Simulation summary

Task: estimate the DFT (LDA) result for SBr [Aea2] (remark: doubtful: it relaxed to a cell whose proportions differ from the given one's by over 8%).
Answer: volume 24.4 Å³ per atom
Measurements on it find a volume of 30.02 Å³/atom (diffraction).